[DFT-LDA] CaHfH6 (C2/m): mean distance from the Ca site to its 8 nearest neighbours = 2.202 Å
[PET-MAD-S 1.6 (machine-learned potential)] BiGaN₂ (#123): elastic constant C44 = 87.35 GPa, Poisson's ratio (Hill average) = 0.272, longitudinal speed of sound in a polycrystal = 5.377 km/s, transverse speed of sound in a polycrystal = 3.010 km/s, elastic Debye temperature = 418.1 K
[DFT-LDA] HfWZr₂Si₄ (#6), in the HfWTi₂Si₄ lattice: density of states within about 0.2 eV of the Fermi level = 0.448 states/eV per atom
[DFT-LDA] HfNb3 (P-6m2): computed band gap = 0.00 eV
[PET-OMat-S (machine-learned potential)] ordered CsPbBr₂.₅I₀.₅ (#65): volume = 44.9 Å³ per atom
[SevenNet-0 (machine-learned potential)] Nb₂CAl (#166): formation energy = -0.55 eV per atom
[revPBE+D3(BJ)] trigonal tellurium (#154) (remark: without LO-TO splitting): highest zone-center phonon frequency = 128 cm⁻¹ [experiment: highest zone-centre phonon = 141 cm⁻¹ (Raman at room temperature)]
[PET-MAD-S 1.6 (machine-learned potential)] Y₄N₃F₃ (#5): formation energy = -2.76 eV per atom
[r2SCAN meta-GGA] ordered Ge₁.₅Si₁.₅N₄ (#6), under biaxial strain of -0.8% in the (010) plane: hole mass (harmonic mean over directions) = 1.211 m_e
[MACE-MPA-0 (machine-learned potential)] SrAlSn (#194): formation energy = -0.45 eV per atom
[r2SCAN meta-GGA] rock-salt tantalum(IV) carbide (#225): volume = 11.1 Å³ per atom [experiment: volume = 11.04 Å³/atom (diffraction)]
[rSCAN] ordered Ga₀.₈₇₅Al₀.₁₂₅Sb (#115) (remark: doubtful: it includes the strain energy of another functional's geometry): formation energy = -0.24 eV per atom
[DFT-LDA] Mn₂SnTiO₆ (#146): volume = 10.6 Å³ per atom
[DFT (PBEsol)] Mg4Ag3Au (Im-3m), -2.25% biaxial strain in the (001) plane (remark: doubtful: the k-mesh, or the interpolation on it, may be too coarse): energy relative to the unstrained cell = 4.364 meV/atom
[r2SCAN meta-GGA] La₂TiNiO₆ (#225): largest spin moment on one atom = 1.629 μB [experiment: La2TiNiO6 (P21/c): ordered moment = 2.05 μB (for Ni, 1.5 K, neutron powder diffraction)]
[DFT (PBEsol)] TiHf₂NbO₈ (#47), +2.4% equibiaxial strain in (100), other strain components zero: mean distance to the nearest neighbour = 2.059 Å, shortest distance from Hf to its first shell of neighbours = 2.054 Å, longest distance from Hf to its first shell of neighbours = 2.114 Å
[DFT (PBEsol)] 3R delafossite CuYO₂: lattice constant a = 3.512 Å, lattice constant c = 16.93 Å, density = 5.081 g/cm³, mean distance to the nearest neighbour = 1.922 Å, shortest distance from Y to its first shell of neighbours = 2.268 Å, longest distance from Y to its first shell of neighbours = 2.268 Å [experiment: a = 3.533, c = 17.136 Å (delafossite)]
[MACE-MPA-0 (machine-learned potential)] TaNb3O8 (C2/m), -2% uniaxial strain along [100]: energy relative to the unstrained cell = 1.899 meV/atom, uniaxial stress, positive in tension = -2.378 GPa
[DFT (PBEsol)] ordered Cs₀.₇₅Rb₀.₂₅ (#225): volume = 101.6 Å³ per atom
[DFT (PBEsol)] wurtzite cadmium monoxide (#186), under biaxial strain of +1% in the (112̄0) plane: energy relative to the unstrained cell = 0.680 meV/atom, mean in-plane stress, positive in tension = 0.768 GPa
[DFT (PBEsol)] Ca₂AuN (#225) (remark: doubtful: the gap is so narrow that the bands may be inverted): mean electron effective mass = 0.15 electron masses
[LAK] NbCu (#221): mean Fermi velocity = 3.560 10⁵ m/s
[AM05] SnPbO₃ (#38), under biaxial strain of -1.2% in the (001) plane: mean electron effective mass = 0.25 electron masses
[GW (G0W0 from LDA)] WO3 (Pm-3m), -1% uniaxial strain along [001]: computed band gap = 1.21 eV [experiment: unstrained WO3 (P21/c): band gap = 2.7 eV (indirect)]
[DFT-LDA] LuScMn₂O₆ (#164): computed band gap = 0.00 eV
[SCAN] LiPdCd₂ (#225), pressure: 5 GPa: density of states within about 0.2 eV of the Fermi level = 0.297 states/eV per atom, mean Fermi velocity = 11.64 10⁵ m/s
[revPBE] LiMgAuSn (F-43m): formation energy = -0.39 eV per atom
[DFT (PBEsol)] Cs₂AuPCl₆ (#123): elastic constant C44 = 9.24 GPa, Poisson's ratio (Hill average) = 0.299, longitudinal speed of sound in a polycrystal = 3.383 km/s, transverse speed of sound in a polycrystal = 1.810 km/s, elastic Debye temperature = 201.9 K
[DFT (PBEsol)] β-InGaO₃, under biaxial strain of +3% in the (001) plane (remark: doubtful): hole mass (harmonic mean over directions) = 1.851 m_e
[DFT-LDA] boron nitride (BN) (#187): computed band gap = 4.20 eV [experiment: optical gap = 6.04 eV (deep-UV cryogenic micro-photoluminescence of the exciton)]
[PET-OMat-S (machine-learned potential)] FePt₉ (#187) (remark: without LO-TO splitting): highest zone-center phonon frequency = 270 cm⁻¹
[MACE-MPA-0 (machine-learned potential)] MnAsS (#62) (remark: not the ground state; without LO-TO splitting): highest zone-center phonon frequency = 291 cm⁻¹